ordered Sc0.8In0.2N (R-3m), -3% (0001) biaxial strain, out-of-plane dimension fixed / GGA-PBE / mean distance to the nearest neighbour: 2.222 Å / shortest distance from In to its first shell of neighbours: 2.283 Å / longest distance from In to its first shell of neighbours: 2.283 Å
CaSn2ZnO4 (P4mm) / PBE+D3(BJ) / volume: 15 Å³ per atom
TiO2 (I41/amd), on the lattice of HfO2 / PBEsol0 / computed band gap: 3.9 eV [measured: unstrained TiO2 (rutile, P42/mnm): band gap = 3.02 eV]
CuAl (Pm-3m) / AM05 / density of states within about 0.2 eV of the Fermi level: 0.342 states/eV per atom
Ag5CuSn6 (P-3m1), -1.5% biaxial strain in the (0001) plane / LDA / strain normal to the (0001) plane: 1.203 %
WS2, sheet / GGA-PBE / lowest optical phonon at the zone centre (negative if imaginary): 287.1 cm⁻¹
Pd2Ni5 (C2/m), nonmagnetic calculation / AM05 / volume: 12 Å³ per atom
TaCu (Pm-3m), initial symmetry P4/mmm / r²SCAN / density: 13.63 g/cm³ / mean distance to the nearest neighbour: 2.684 Å / lattice constant a: 3.100 Å / shortest distance from Cu to another atom: 2.684 Å
PtSnNb2Se8 (P3m1) / rev-vdW-DF2 / formation energy: -0.6 eV per atom
Hf2Ti3VN6 (Cm) / GGA-PBE (remark: doubtful: it includes the strain energy of another functional's geometry) / formation energy: -1.6 eV per atom
Mg4As2S (P-6m2) / PBEsol+SOC / computed smallest direct gap: 0.550 eV
ordered Ba0.5Sr0.5ZrO3 (Pmm2) / SevenNet-l3i5 (machine-learned potential) / formation energy: -3.2 eV per atom
NbMo3Te8 (P-6m2) / LDA (remark: doubtful) / density of states within about 0.4 eV of the Fermi level: 0.279 states/eV per atom
SnCSi2O8 (P3m1), P = 4.5 GPa / PET-OMat-S (machine-learned potential) / volume: 17 Å³ per atom
CoTi (Pm-3m) / GGA-PBEsol (remark: doubtful) / spin polarisation near the Fermi level: 16.32 % / shear modulus (Hill average): 52.61 GPa / Young's modulus (Hill average): 143.6 GPa / elastic constant C11: 228.0 GPa / Poisson's ratio (Hill average): 0.364 / longitudinal speed of sound in a polycrystal: 5.936 km/s [measured: shear modulus = 54 GPa, Young's modulus = 143 GPa, C11 = 203 GPa (rectangular parallelepiped resonance)]
Co2GaAl (P4/mmm), +0.8% biaxial strain in the (100) plane / GGA-PBE (remark: without LO-TO splitting) / highest zone-center phonon frequency: 345 cm⁻¹
MgI2 (P42/nmc) / r2SCAN+D4 / computed smallest direct gap: 3.996 eV
YSc4GaN6 (C2) / SevenNet-l3i5 (machine-learned potential) / formation energy: -1.5 eV per atom
AsSbI6, ultrathin sheet / GGA-PBEsol / lowest optical phonon at the zone centre (negative if imaginary): 28.35 cm⁻¹
HfTiGe2 (P21/m) / SevenNet-l3i5 (machine-learned potential) / bulk modulus: 129 GPa
Ta3WS8 (Imm2), +2.4% biaxial strain parallel to (010) / PBE+D3(BJ) / longest distance from S to its first shell of neighbours: 2.489 Å / strain normal to the (010) plane: -0.837 %
ScIn2N3 (Cmc21), -0.5% uniaxial strain along [001] / HSE (remark: doubtful: the step to a band edge, which was taken from another method's bands, may not hold here) / computed band gap: 2.6 eV
ZnSe (zinc selenide) (P4/nmm), +1.5% biaxial strain parallel to (001) / r2SCAN+D3(BJ) / computed smallest direct gap: 1.792 eV [measured: unstrained ZnSe (zincblende, F-43m): band gap = 2.7 eV (298 K)]
ZrGeO4 (P-4m2) / GGA-PBE / mean electron effective mass: 0.26 electron masses
Ta5MoC6 (C2/m), P = 5 GPa / LDA / volume: 11 Å³ per atom
zinc-blende BP (F-43m), +0.8% biaxial strain in the (001) plane / PET-MAD-S 1.6 (machine-learned potential) / volume: 12 Å³ per atom [measured: unstrained BP (F-43m): volume = 11.68 Å³/atom (diffraction)]
ordered W0.5Mo0.5Se0.25Te1.75 (P3m1), +2% (0001) biaxial strain, out-of-plane dimension fixed / rev-vdW-DF2 (remark: doubtful) / energy relative to the unstrained cell: 9.261 meV/atom
Mg2SnTiO6 (Pmm2) / r²SCAN / formation energy: -2.5 eV per atom
ordered Sn0.75Si0.25O2 (R-3), +1% biaxial strain parallel to (0001) / rigid-ion Morse (force field) / volume: 10 Å³ per atom
Cd (I4/mmm) / r²SCAN / volume: 22 Å³ per atom [measured: Cd (P63/mmc): volume = 21.59 Å³/atom (diffraction)]
AlVC2 (P3m1) / PET-OMat-S (machine-learned potential) / lowest optical phonon at the zone centre (negative if imaginary): 128.7 cm⁻¹
HfZr5N6 (P2/m), +2.4% biaxial strain in the (001) plane / PET-OMat-S (machine-learned potential) / volume: 12 Å³ per atom